Crystal & Space group & Case & Theory & Remark & Volume [Å^3/atom] & lab value \\
\hline
cubic InAs & F$\bar{4}$3m, cubic & +1.5% (110) biaxial strain & PBEsol+D3(BJ)-ATM & - & 28 & unstrained InAs (F-43m): volume 27.79 Å³/atom (diffraction) \\
RuZrPb$_{2}$O$_{6}$ & P4/mmm, tetragonal & - & DFT-PBEsol & - & 13 & - \\
ZnBiF6 & R-3 & +1.2% uniaxial strain along [0001] & PET-MAD-S 1.6 (machine-learned potential) & doubtful: it relaxed to a cell whose proportions differ from the given one's by over 8% & 15 & - \\
Pb2SiSe4 & P21/c & - & GFN1-xTB (tight binding) & - & 25 & volume 27.97 Å³/atom (diffraction) \\
willemite-II Si3N4 & I-43d & - & DFT (LDA) & - & 9 & Si3N4 (P63/m): volume 10.39 Å³/atom (150 K, diffraction) \\
DyNaS$_{2}$ & R$\bar{3}$m, rhombohedral & - & PET-OMat-S (machine-learned potential) & - & 23 & - \\
Bi$_{2}$SnSe$_{4}$ & F222, orthorhombic & - & DFT-PBEsol & - & 28 & - \\
SiC7 & P-43m & - & PBE+D3(BJ) & - & 7 & - \\
HfZrSi4N6 & P3m1 & - & DFT-PBEsol & - & 10 & - \\
ReSnO$_{5}$ & I4mm, tetragonal & at 1.5 GPa & DFT-PBE & - & 18 & - \\
tetragonal ZrO$_{2}$ & - & - & DFT-PBE & - & 12 & volume 11.13 Å³/atom (diffraction) \\
BiLiTeO$_{6}$ & Imma, orthorhombic & - & MACE-MPA-0 (machine-learned potential) & - & 16 & - \\